Simulation summary

cubic Co1 Mo2 (space group Fm-3m, No. 225), 2.5 GPa by EAM (force field) (remark: not the ground state) => mean atomic volume 17 Å^3/atom
rhombohedral Cd1 Pb1 Te2 (space group R3m, No. 160) by PET-OMat-S (machine-learned potential) => mean atomic volume 42 Å^3/atom
cubic SrTiO3 (space group Pm-3m), +4.5% biaxial strain in the (001) plane by PBEsol => mean atomic volume 13 Å^3/atom; vs lab value: unstrained SrTiO3 (Pm-3m): volume = 11.91 Å³/atom (diffraction)
rhombohedral Cu2 Mn3 O8 Sb1 (space group R-3m, No. 166) by PBE+U => mean atomic volume 12 Å^3/atom
rhombohedral Ce1 Li8 O6 (space group R-3, No. 148) by PBEsol => mean atomic volume 10 Å^3/atom
orthorhombic nickel chromate (space group Cmcm, No. 63), -0.5% strain applied along the [100] axis by CHGNet 0.3.0 (machine-learned potential) => mean atomic volume 12 Å^3/atom; vs lab value: unstrained NiCrO4 (Cmcm): volume = 11.51 Å³/atom (diffraction)
cubic Cd1 Li1 Pd1 Sn1 (space group F-43m, No. 216) by PBEsol => mean atomic volume 17 Å^3/atom
orthorhombic Cd1 Li1 O4 P1 (space group Pnma, No. 62), -0.75% strain applied along the [100] axis by PET-OMAD-S (machine-learned potential) => mean atomic volume 12 Å^3/atom; vs lab value: unstrained Cd1 Li1 O4 P1 (Pna21): volume = 11.54 Å³/atom (diffraction)
rutile hafnia (space group P4$_{2}$/mnm, No. 136) by PBE => mean atomic volume 12 Å^3/atom; vs lab value: HfO2 (P21/c): volume = 11.53 Å³/atom (diffraction)
orthorhombic As3 Cu4 Mn4 P1 (space group Amm2, No. 38), (001) biaxial strain, ε = -2% by MACE-MPA-0 (machine-learned potential) (remark: not the ground state) => mean atomic volume 14 Å^3/atom
NbOSe (space group Cmmm) by SevenNet-0 (machine-learned potential) => mean atomic volume 17 Å^3/atom
hexagonal ordered ZnS$_{0.5}$Se$_{0.5}$ (space group P6$_{3}$mc, No. 186) by Stillinger-Weber (force field) => mean atomic volume 21 Å^3/atom
cubic F6 In1 Li3 (space group Fm-3m, No. 225) by MACE-MPA-0 (machine-learned potential) => mean atomic volume 14 Å^3/atom
AlBNP (space group P-6m2) by optB86b-vdW => mean atomic volume 15 Å^3/atom
rhombohedral ordered Cd$_{0.2}$Zn$_{0.8}$S (space group R3m, No. 160), (10-10) biaxial strain, ε = -1.2% by PBE => mean atomic volume 21 Å^3/atom
trigonal ordered Zn$_{0.5}$Hg$_{0.5}$S (space group P3m1, No. 156) by optB88-vdW => mean atomic volume 24 Å^3/atom